Computed values

According to PET-OMAD-S (machine-learned potential), neutral W on the Nb site in trigonal WNbSe$_{2}$Te$_{2}$ (P3m1) (24-site supercell, all Δμ = 0 relative to the elemental phases) (remark: doubtful: it includes the strain energy of another functional's geometry) has a formation energy E$_{f}$ of 0.97 eV.
According to DFT-PBEsol, Al substituting for Ir in Na2IrO3 (C2/m) (16.7% Al) (remark: doubtful) has a N(E) within ~0.4 eV of E$_{F}$ of 0.444 states/eV per atom, a degree of spin polarisation around E$_{F}$ of -32.09 % and a net spin magnetization integrated over the cell of 5.236 μ_B.
At the DFT-PBEsol level, the (10-10) surface of wurtzite CdS (P63mc) (10.7 Å film) shows a CBM depth below vacuum of 4.50 eV. Measurements on CdS (P63mc) find an electron affinity of 4.8 eV (single crystal, photoemission).
At the DFT (LDA) level, tetragonal Mo$_{2}$Ga$_{5}$ (P4/mbm) (remark: doubtful: it includes the strain energy of another functional's geometry) shows a formation enthalpy of -0.11 eV/atom.
At the PET-MAD-S 1.6 (machine-learned potential) level, the tetragonal YScAs$_{2}$(110) surface (P4/mmm) (slab thickness = 8.4 Å) shows an E$_{surf}$ of 0.74 J/m^2.
According to HSE06@PBE, a neutral Se vacancy in GeSe (Pnma) (under +2% of biaxial strain in the (100) plane, 32-atom cell) has a computed widest gap in the density of states around E$_{F}$ of 0.928 eV and a computed energy separation between the highest filled and lowest empty states of 0.928 eV. In experiments on undoped GeSe (orthorhombic, Pnma), the band gap is 1.16 eV.
At the DFT (LDA) level, cubic SrCl$_{2}$ shows a V/N of 26.4 Å³ per atom. Experiment gives SrCl2 (Fm-3m) a volume of 28.30 Å³/atom (diffraction).
At the DFT-r2SCAN level, the rhombohedral KInS$_{2}$(11$\bar{2}$0) surface (R$\bar{3}$m) (slab thickness = 7.8 Å) shows an E$_{surf}$ of 0.26 J/m^2.